Formula & Symmetry & Case & lab value & Theory & Remark & Result \\
\hline
Li2O & Fm-3m & - & a = 4.628 Å (antifluorite), density 2.013 g/cm³ (CaF2 type) & PBEsol & - & unit-cell parameter a 4.582 angstrom; crystallographic density D$_{x}$ 2.063 g/cc; average nearest-neighbor distance ⟨d$_{NN}$⟩ 1.984 angstrom; minimum distance from Li to its nearest neighbors 1.984 angstrom; distance from Li to its farthest first-shell neighbor 1.984 angstrom \\
hexagonal Cs$_{3}$Sb & #194 & - & - & LDA & - & volume 49.3 Å³ per atom \\
α-Pt$_{2}$Si & - & at a pressure of 6 GPa & Pt2Si (I4/mmm) at ambient pressure: volume 15.49 Å³/atom (diffraction) & PBEsol & - & volume 14.9 Å³ per atom \\
hexagonal MoIr$_{3}$ & #187 & - & - & PBE & - & D(E) averaged from about 0.2 eV below to about 0.2 eV above E$_{F}$ 0.889 states/eV per atom; Fermi velocity averaged over the Fermi surface 4.524 10⁵ m/s \\
ZrSiC2 & R3m & - & - & rev-vdW-DF2 & - & hole effective mass (harmonic mean over directions) 0.750 m_e \\
cubic Au & #225 & at a pressure of 3 GPa & Au (fcc, Fm-3m) at ambient pressure: bulk modulus 167 GPa (298 K) & PET-OMAD-S (machine-learned potential) & - & bulk modulus K 177 GPa \\
LiAu2Al & Fm-3m & - & - & PET-OMAD-S (machine-learned potential) & - & bulk modulus K 103 GPa \\
CdCl2-type CdBr$_{2}$ & - & under uniaxial strain of +4.5% in the [11$\bar{2}$0] direction & unstrained CdBr2 (R-3m): band gap 4.47 eV & LDA & - & computed energy gap 2.47 eV \\
wurtzite CdS & #186 & at a pressure of 6 GPa & CdS (P63mc) at ambient pressure: volume 25.12 Å³/atom (diffraction) & PBEsol & - & volume 22.9 Å³ per atom \\
Be2C & Fm-3m & -1.6% biaxial strain in the (001) plane & unstrained Be2C (Fm-3m): Poisson's ratio 0.1 (ceramic, 298 K, hot pressed, 92% dense, 90-96% pure); unstrained Be2C (cubic, Fm-3m): Young's modulus 343 GPa (293 K) & PBEsol & - & G$_{VRH}$ 255.8 GPa; isotropic Young's modulus in the Voigt–Reuss–Hill (VRH) scheme 560.1 GPa; strain energy per atom 7.469 meV/atom; average in-plane stress (σ$_{xx}$ + σ$_{yy}$)/2 (tensile > 0) -10.24 GPa; Hill-averaged Poisson ratio 0.095 \\
tetragonal Al$_{3}$P$_{2}$Sb & #119 & ε$_{biax}$ = +0.8% in the (001) plane & - & PBE+D3 & doubtful & hole effective mass (harmonic mean over directions) 0.275 m_e \\
PbAs2O6 & P-31m & on the lattice of PbSb2O6 & - & PET-OMAD-S (machine-learned potential) & - & lowest zone-center optical phonon frequency (negative if imaginary) 44.94 cm-1 \\
fluorite-type AuIn$_{2}$ & - & ε$_{biax}$ = -1% in the (001) plane & - & PBEsol+D3(BJ) & doubtful & strain energy per atom 1.387 meV/atom \\
hexagonal WHfC$_{2}$ & #187 & - & - & PBEsol & - & enthalpy of formation -0.30 eV per atom \\
trigonal MoVC & #156 & with the lattice vectors of TaVC & - & PBEsol & - & Θ$_{D}$ (elastic) 603.2 K \\
2H-SnS$_{2}$ & #164 & ε$_{biax}$ = +2% in the (0001) plane & unstrained SnS2 (CdI2 type (C6), P-3m1): smallest direct gap 2.88 eV (direct transition, optical absorption) & HSEsol & - & computed E$_{g}$^dir 2.020 eV \\